With HSE06, we obtain for monoclinic ScSb₁₅O₂₄ (space group Pm, No. 6) a computed bandgap of 3.32 eV.

Calculations on CrSi15N32 (space group R-3) with HSE06 yield a computed bandgap of 1.37 eV.

In experiments on Mn (I-43m), the volume is 12.21 Å³/atom (298 K, diffraction). Calculations on cubic Mn (space group Im3̄m, No. 229) (non-spin-polarized) with r2SCAN yield a volume per atom of 10.5 Å³/atom.

Calculations on rhombohedral Ge₃Se₄ (0001) (space group R3̄m, No. 166) with r2SCAN+rVV10 yield a specific surface energy of 0.18 J/m^2.

Calculations on a sulfur interstitial in cubic Sc₃ZrN₃ (space group I4̄3m, No. 217) with r2SCAN yield a difference in total cell magnetic moment (with minus without one interstitial S atom) of 0.00 μB.

With r2SCAN, we obtain for orthorhombic LaMg₄In₂ (space group Pnnm, No. 58) a formation energy of -0.32 eV/atom.

With r2SCAN, we obtain for AgBiOTe (space group P4/nmm) a computed Eg^dir of 0.67 eV.

With r2SCAN, we obtain for tetragonal TaW₇ (space group P4/mmm, No. 123) a shear modulus of 147 GPa and a modulus of elasticity of 381 GPa.